Calculated properties

Q: What does MS1 give for MoAl5 (R-3c)?
A: The cell volume per atom is 15.3 Å^3/atom.
In the lab, MoAl5 (R-3c) shows a volume of 15.47 Å³/atom (diffraction).